With r2SCAN+rVV10, we obtain for NbWSe4 (space group #164) a DOS within ~0.4 eV of EF of 0.378 states/eV per atom.
Calculations on the (100) surface of CaPd2Ge2 (space group #139) (6.5 Å thick film) with optB88-vdW yield a computed band gap of 0.00 eV. Experimentally, bulk CaPd2Ge2 (I4/mmm) has a band gap of 0 eV (a metal, no gap).
Calculations on the (11-20) surface of CuPt-ordered In2PAs (space group R3m) (4.2 Å film) with GGA-PBE (remark: doubtful: it includes the strain energy of another functional's geometry) yield a surface energy per unit area of 0.40 J m⁻².
Calculations on the (110) surface of TiCrN2 (space group P4/mmm) (6.2 Å film) with GGA-PBE (remark: doubtful: it includes the strain energy of another functional's geometry) yield a surface energy per unit area of 1.08 J m⁻².